[DFT-HSE06] tetragonal Cl4ORb2Ti [P4mm]: calculated electronic band gap = 4.47 eV
[r2SCAN, for the best-conducting or the mean polarisation] trigonal AuF6Hg2Ta [P-31m]: energy of the lowest-lying plasmon mode for the most conducting or the mean polarization = 3.26 eV
[the Bethe-Salpeter equation (on r2SCAN's bands)] SbClF2 [P21/m]: S_1 exciton binding energy (BSE) = 1.248 eV, E(first bright exciton) − E(S_1) = 77 meV, total oscillator strength of the first bright excitonic transition = 1.31 per nm³, f_osc (first bright exciton, optimal polarization) = 3.9 per nm³, ΔE_ST = 1017.1 meV
[DFT-r2SCAN] rhombohedral ReTc5Ti2 [R-3m]: V/N = 14.6 Å³/atom
[DFT-r2SCAN] rhombohedral MgO4Sc2 [R3m]: magnetization M = 0.00 μB/atom
[DFT-HSE06] skippenite (Bi2Se2Te): calculated electronic band gap = 1.20 eV; vs experimental value: Bi2Se2Te (alloy, R-3m): band gap = 0.25 eV (ARPES at 10-80 K)
[DFT-r2SCAN] PbCuScS3 [Cmcm]: high-frequency dielectric constant ε_∞ (r2SCAN) = 10.13
[r2SCAN+rVV10] rhombohedral Cl3InMg [R-3c]: crystallographic density D_x = 3.39 g/cc, E_hull (compound itself excluded from the hull) = 22 meV per atom, cohesive energy per atom = 3.40 eV atom⁻¹